formula & symmetry & theory & result & experiment \\
\hline
C15 HfV2 & Fd-3m & HSEsol & cell volume per atom 16.8 Å³/atom & volume = 16.87 Å³/atom (diffraction) \\
Be4B & P4/nmm & r²SCANh & unit-cell parameter a 3.342 Å; lattice parameter c 7.020 Å & a = 3.38, c = 7.06 Å (295 K) \\
tolbachite (CuCl$_{2}$) & - & MS2 & cell volume per atom 23.8 Å³/atom & volume = 21.92 Å³/atom (diffraction) \\
Fe2P-type Pt$_{2}$Ge & P$\bar{6}$2m, hexagonal & r²SCAN+rVV10 & formation enthalpy -0.36 eV per atom & - \\